Calculated properties

When orthorhombic ordered Mo5Ge1.5Si1.5 in Fmm2 is calculated with MACE-MPA-0 (machine-learned potential), the shear modulus (Hill average) is 96.51 GPa, the Young's modulus (Hill average) is 255.3 GPa, the Poisson's ratio (Hill average) is 0.323, the longitudinal speed of sound in a polycrystal is 6.412 km/s, the transverse speed of sound in a polycrystal is 3.279 km/s and the elastic Debye temperature is 447.6 K.
Measurements on Cs2NaInCl6 (Fm-3m) find an optical gap of 4.9 eV (powder, UV-vis absorption). When cubic Cs2NaInCl6 in Fm-3m is calculated with DFT (PBE), the calculated smallest direct gap is 2.966 eV.
When orthorhombic GeSb2Se2Te2 in Imm2 is calculated with DFT (r2SCAN), the formation energy is -0.1 eV/atom.
When PtIr3GeSi3 in Pm is calculated with DFT (PBE), the density of states within about 0.2 eV of the Fermi level is 0.254 states/eV per atom.
When orthorhombic W2MoReS8 in Imm2 (uniaxial [100] strain of -2.4%) is calculated with PBE+D3(BJ), the lattice constant a is 3.063 Å, the lattice constant b is 24.33 Å, the lattice constant c is 5.487 Å, the density is 7.360 g/cm³, the mean distance to the nearest neighbour is 2.390 Å and the shortest distance from W to its first shell of neighbours is 2.393 Å.
When orthorhombic AgCuAl in Imm2 (uniaxial [001] strain of +2%) is calculated with DFT (PBE), the volume is 15 Å³/atom.
We ran DFT (LDA) on hexagonal Li8TiO6 in P63cm and found that its volume is 9 Å³/atom.
When orthorhombic ordered W0.5Mo0.5 in Ama2 ((010)-plane biaxial strain: +2.4%) is calculated with PET-OMAD-S (machine-learned potential), the energy relative to the unstrained cell is 22.09 meV/atom and the mean in-plane stress, positive in tension is 9.225 GPa.
When tetragonal K2SnGeCl6 in P4/mmm (pressurized to 6 GPa) is calculated with DFT (PBEsol), the lattice constant a is 5.061 Å, the lattice constant c is 10.10 Å, the density is 3.096 g/cm³, the mean distance to the nearest neighbour is 2.694 Å, the shortest distance from Cl to its first shell of neighbours is 2.444 Å and the longest distance from Cl to its first shell of neighbours is 2.606 Å.
When WP in P-6m2 (+3% biaxial strain in the (0001) plane) is calculated with DFT (PBE) (remark: without LO-TO splitting), the highest zone-center phonon is 382 cm-1.
We ran PET-MAD-S 1.6 (machine-learned potential) on tetragonal HfSi5N8 in I-4 and found that its shear modulus (Hill average) is 92.67 GPa, its Young's modulus (Hill average) is 246.2 GPa, its elastic constant C11 is 309.7 GPa, its elastic constant C12 is 247.0 GPa, its elastic constant C13 is 189.7 GPa and its elastic constant C33 is 294.9 GPa.
When Hf3ZrC4 in R-3m is calculated with revTPSS, the density of states within about 0.2 eV of the Fermi level is 0.143 states/eV per atom.
Experimentally, unstrained Ti3Sb (Pm-3n) has a volume of 17.76 Å³/atom (diffraction). We ran DFT (PBE) on Ti3Sb in Pm-3n (-1% uniaxial strain along [110]) and found that its volume is 18 Å³/atom.
When rhombohedral PbZn6S7 in R3m is calculated with DFT (LDA), the volume is 20 Å³/atom.
We ran DFT (LDA) on orthorhombic NbW3 in Cmmm and found that its calculated band gap is 0.0 eV.
When monoclinic TaW2Mo2 in C2/m ((001)-plane biaxial strain: +1.6%) is calculated with DFT (r2SCAN), the longest distance from Mo to its first shell of neighbours is 2.850 Å and the strain normal to the (001) plane is -1.469 %.